DFT results

Calculations on ordered Hg0.4Zn0.6Se0.2Te0.8 (R3m, #160) with r2SCAN+rVV10 (remark: doubtful: the gap is so narrow that the bands may be crossed or inverted) yield a computed smallest direct gap of 0.025 eV. Calculations on In1 Se4 Ta1 (P2/c, #13) with HSE (remark: doubtful) yield a computed smallest direct gap of 0.543 eV. With DD-RSH-CAM, we obtain for Mg1 O6 Te1 Zr1 (P312, #149) (+2% biaxial strain parallel to (11-20)) a computed smallest direct gap of 6.009 eV. Calculations on CsKRb2Na4Te4 (I4mm) with HLE16 yield a computed smallest direct gap of 3.413 eV. Calculations on Ge1 Pb1 S6 Se2 Zr2 (Cm, #8) (+0.5% biaxial strain parallel to (100)) with HISS yield a computed smallest direct gap of 1.586 eV. Calculations on Fe2 Os1 P8 Ru1 (C2/m, #12) ([001] axis strained by +2%, remaining dimensions unchanged) with GGA-PBEsol yield a computed smallest direct gap of 0.414 eV. With HSE, we obtain for ordered InAs0.8Sb0.2 (I-4m2, #119) a computed smallest direct gap of 0.203 eV. Calculations on hexagonal yttria (P-3m1, #164) (+1.6% biaxial strain parallel to (0001)) with DD-r2SCANH yield a computed smallest direct gap of 7.083 eV. When unstrained Y2O3 (Ia-3) is measured, the band gap is 5.5 eV. Calculations on B3 Ga1 N4 (Pm, #6) (with the lattice vectors of ScB3N4) with HSE yield a computed smallest direct gap of 2.819 eV. With DD-r2SCANH, we obtain for ordered Mg0.75Zn0.25O (P-43m, #215) (at a pressure of 16 GPa) a computed smallest direct gap of 6.572 eV. Calculations on ordered In2Se2.5S0.5 (Pm, #6) (with the lattice vectors of Sc4Se5S) with HSE yield a computed smallest direct gap of 1.307 eV. Calculations on Cl4 In2 K1 Tl1 (P2/m, #10) (with the lattice vectors of RbTlIn2Cl4) with vdW-DF2 yield a computed smallest direct gap of 2.440 eV. With HSE, we obtain for C2 Hf1 Si1 (P63mc, #186) a computed smallest direct gap of 1.873 eV. Calculations on Cd2 Hg2 Mg1 S6 Zn1 (Cm, #8) with DD-RSH-CAM yield a computed smallest direct gap of 2.315 eV. With AK13, we obtain for Ag1 Cl1 S1 Sr1 (P4/nmm, #129) a computed smallest direct gap of 2.462 eV. With B1WC, we obtain for silver aluminium sulfide (P3m1, #156) (-1% biaxial strain parallel to (10-10)) a computed smallest direct gap of 2.998 eV. Measurements on unstrained AgAlS2 (I-42d) find a band gap of 3.13 eV (single crystal, room-temperature gap).